DFT-r2SCAN gives a tetragonal Ag8In(001) slab (space group I4/mmm) (film thickness 6.2 Å) a computed electronic band gap of 0.00 eV.
DFT-HSE06 predicts that a 2D sheet of tetragonal Cu2CrS4 (space group P-42m) (number of layers: 1) (remark: doubtful: the run may have ended in a false, metastable or unconverged electronic or spin state) has a computed electronic band gap of 1.26 eV.
rVV10 gives a sheet of SnSb3Te6 (space group Cm) (1 layer) a computed electronic band gap of 0.00 eV.
DFT-HSE06 predicts that the (110) surface of W2MoGe2Si4 (space group I4mm) (4.6 Å film) has a computed electronic band gap of 0.00 eV.
HSE12s predicts that orthorhombic Rb2Na4AsP (space group Pmm2) has a computed electronic band gap of 0.66 eV.
HSE03 predicts that the (010) surface of TiSi2C3 (space group Imm2) (9.6 Å film) has a computed electronic band gap of 0.78 eV.
DFT-HSE06 gives SrLaScSnO6 (space group R3) a computed electronic band gap of 6.13 eV.
LDA+U+SOC gives tetragonal CmCdO2 (space group P4/mmm) (remark: doubtful) a computed electronic band gap of 0.00 eV.
r2SCAN+SOC gives orthorhombic Na4TlI5 (space group Immm) a computed electronic band gap of 3.01 eV.
DFT-HSE06 predicts that PbHfO3 (space group Ima2) has a computed electronic band gap of 3.22 eV. In the lab, PbHfO3 (perovskite, Pbam) shows a band gap of 3.4 eV (optical measurement).
GAM predicts that InAl3As3Sb (space group P3m1) has a computed electronic band gap of 0.47 eV.
DFT-HSE06 predicts that tetragonal thulium orthovanadate (space group I41/amd) has a computed electronic band gap of 4.48 eV. Experimentally, it has a band gap of 3.7 eV (optical measurement).